{"compound": "Zr₄SiC₂Sb", "space_group": "P6̄m2, #187", "method": "GGA-PBEsol", "V/N [Å^3/atom]": 16.6}
{"compound": "AlGaAg₂Sr", "space_group": "Imm2, #44", "method": "GGA-PBEsol", "V/N [Å^3/atom]": 21.5}
{"compound": "ordered Si₀.₅Ge₀.₅", "space_group": "Pmma, #51", "system": "+4.5% biaxial strain in the (010) plane", "method": "PET-OMat-S (machine-learned potential)", "V/N [Å^3/atom]": 23.6}
{"compound": "Ga₂Al₂P₂AsSb", "space_group": "Pmm2, #25", "method": "vdW-DF3-opt1", "V/N [Å^3/atom]": 23.0}
{"compound": "CdFeBa₂", "space_group": "R3m, #160", "method": "GGA-PBEsol", "V/N [Å^3/atom]": 38.2}
{"compound": "PbSn₄Te₅", "space_group": "I4, #79", "method": "HSE", "V/N [Å^3/atom]": 32.6}
{"compound": "Te₃SeO₁₂", "space_group": "P2, #3", "method": "GGA-PBEsol", "V/N [Å^3/atom]": 12.5}
{"compound": "ZrGe₂", "space_group": "Fddd, #70", "method": "GGA-PBEsol", "V/N [Å^3/atom]": 17.6, "measured": "ZrGe2 (Cmcm): volume 17.78 Å³/atom (diffraction)"}